Hf₅ZrN₆ (space group #10), -1% uniaxial strain parallel to [010] by PET-MAD-S 1.6 (machine-learned potential) → atomic volume 11.7 A^3/atom
WRuIrCo (space group #47) by optB88-vdW → atomic volume 13.6 A^3/atom
wurtzite SiGe, (112̄0) biaxial strain, ε = -1.2% by PET-OMAD-S (machine-learned potential) → atomic volume 20.9 A^3/atom
gamma-TiAl (space group P4/mmm) by PW91 → atomic volume 16.2 A^3/atom
tetragonal PbO, (001) biaxial strain, ε = -1.5% by DFT-LDA → atomic volume 18.9 A^3/atom [experiment: unstrained PbO (P4/nmm): volume = 19.83 Å³/atom (295 K, diffraction)]
Ba₃SiS (space group #156), external pressure of 2 GPa by DFT (PBE) → atomic volume 35.9 A^3/atom
Bi₃Cu₃Sn₂ (space group #25) by DFT (PBEsol) → atomic volume 22.7 A^3/atom
ZnTe (space group #186) by MACE-MPA-0+D3(BJ) (machine-learned potential) → atomic volume 28.7 A^3/atom [experiment: ZnTe (F-43m): volume = 28.22 Å³/atom (diffraction)]
Cs6OCl4 (space group R-3c), -2% biaxial strain in the (0001) plane by MACE-MPA-0 (machine-learned potential) → atomic volume 39.6 A^3/atom [experiment: unstrained Cs6OCl4 (R-3c): volume = 38.18 Å³/atom (diffraction)]
InAl2Sb3 (space group I-4m2) by PET-OMat-S+D3(BJ) (machine-learned potential) → atomic volume 30.9 A^3/atom
Sc4InN5 (space group Immm), -1.2% uniaxial strain along [001] by DFT-LDA → atomic volume 11.1 A^3/atom
YLuAl₂O₆ (space group #14) by DFT (PBEsol) → atomic volume 11.9 A^3/atom